TaCl4 (C2/m) was studied in HSE06 hybrid DFT, where its calculated E_gap equals 2.3 eV.
As measured, Li2ZnGe (F-43m) has a = 6.114 Å (diffraction). Li2ZnGe (F-43m) was studied in HSE06 hybrid DFT, where its a-axis length equals 6.117 Å.
Within r2SCAN meta-GGA, orthorhombic La3 Ni1 (Pnma, #62) is found to have a magnetic moment of 0.1 Bohr magnetons per atom.
When ZnGeP2 (I-42d) is measured, the band gap is 2.2 eV. chalcopyrite zinc germanium diphosphide (I-42d, #122) (geometry: r2SCAN) was studied in mTASK, where its calculated E_gap equals 2.0 eV.
When I6 Te1 Tl2 (P21/c) is measured, the optical gap is 1.47 eV (optical). monoclinic I6 Te1 Tl2 (P21/c, #14) was studied in optB88-vdW, where its calculated E_gap equals 1.4 eV.
When B1 Fe14 Y2 (P42/mnm) is measured, the volume is 13.54 Å³/atom (diffraction). Within BLYP, tetragonal B1 Fe14 Y2 (P42/mnm, #136) is found to have an average volume per atom of 14 Å³ per atom.
Within r2SCAN+D3, Laves phase CsBi2 is found to have a formation enthalpy of -0.4 eV per atom.
In the lab, Ga2S3 (Cc) shows a highest zone-centre phonon of 411 cm⁻¹ (powder, infrared spectroscopy). monoclinic Ga2S3 (Cc) was studied in r2SCAN+D4 (remark: without LO-TO splitting), where its highest Γ-point phonon frequency equals 408 1/cm.